Calculated properties

Compound  Symmetry  System  Functional  Result  experiment
rhombohedral Y₂Fe₁₅Ga₂  R-3m  -  PBE  formation energy -0.06 eV per atom  -
Au3Cu3Sb2  Pmm2  -  LAK  density of states within about 0.2 eV of the Fermi level 0.296 states/eV per atom  -
orthorhombic ZrTaNbN₃  Imm2  -  PBE  volume 11.2 Å³ per atom  -
trigonal CrTaNb₄N₆  P3m1  -  MACE-MPA-0 (machine-learned potential)  formation energy -0.93 eV per atom  -
rhombohedral MgNiO₂  R-3m  +2.4% biaxial strain in the (0001) plane, other dimensions held  PBEsol  mean distance to the nearest neighbour 2.119 Å; shortest distance from Ni to its first shell of neighbours 2.118 Å; longest distance from Ni to its first shell of neighbours 2.118 Å  -
wurtzite CdTe  -  at 1.5 GPa  vdW-DF-cx  calculated band gap 0.94 eV  CdTe (P63mc): band gap = 1.47 eV (film, UV-Vis absorption)
tetragonal ordered Ge₀.₇₅Si₀.₂₅  P-4m2  +0.75% uniaxial strain along [100]  GFN1-xTB (tight binding)  volume 23.8 Å³ per atom  -
rhombohedral CuAlSSe  R3m  -  LDA  calculated smallest direct gap 0.257 eV  -